{"formula": "cubic strontium titanate", "case": "-3% equibiaxial strain in (111)", "xc": "RPBE", "mean electron effective mass [m_e]": 0.55, "expt.": "SrTiO3 (Pm-3m): electron mass = 1.5 mₑ (a cyclotron mass, at a low temperature, by quantum oscillations, on electron-doped single crystals)"}
{"formula": "trigonal calcium nitride fluoride", "sg": "P-3m1", "xc": "GGA-PBE", "mean electron effective mass [m_e]": 0.37}
{"formula": "monoclinic iodine pentoxide", "sg": "P21/c", "xc": "r²SCAN", "mean electron effective mass [m_e]": 0.83}
{"formula": "monoclinic zirconium tetrachloride", "sg": "P2/c", "xc": "rev-vdW-DF2", "remark": "doubtful", "mean electron effective mass [m_e]": 2.78}
{"formula": "hexagonal WMoS2Se2", "sg": "P-6m2", "case": "-0.75% axial strain in the [1-100] direction", "xc": "r2SCAN+D3(BJ)-ATM", "mean electron effective mass [m_e]": 0.42}
{"formula": "Mg4HfSiO8", "sg": "C2/m", "case": "at 4 GPa", "xc": "GGA-PBE", "mean electron effective mass [m_e]": 0.43}
{"formula": "corundum-type Mg4Ta2O9", "case": "+2.4% equibiaxial strain in (11-20)", "xc": "r²SCAN", "mean electron effective mass [m_e]": 1.52}
{"formula": "monoclinic BaPO3", "sg": "P21/c", "case": "+3% axial strain in the [100] direction", "xc": "GGA-PBEsol", "remark": "doubtful", "mean electron effective mass [m_e]": 1.47}
{"formula": "delafossite AgTaN2", "case": "ε_biax = +1% in the (11-20) plane, all other strains zero", "xc": "GGA-PBE", "remark": "doubtful", "mean electron effective mass [m_e]": 0.35}
{"formula": "orthorhombic ordered W0.75Mo0.25S2", "sg": "Imm2", "case": "-2% equibiaxial strain in (010)", "xc": "GFN1-xTB (tight binding)", "remark": "doubtful", "mean electron effective mass [m_e]": 1.09}
{"formula": "cubic BYNO", "sg": "Fm-3m", "case": "ε_biax = +2% in the (111) plane, all other strains zero", "xc": "LAK", "remark": "doubtful: the result may have an error that comes from the set-up or the analysis", "mean electron effective mass [m_e]": 0.81}
{"formula": "trigonal CdPbTe2", "sg": "P3m1", "xc": "GGA-PBEsol", "mean electron effective mass [m_e]": 0.30}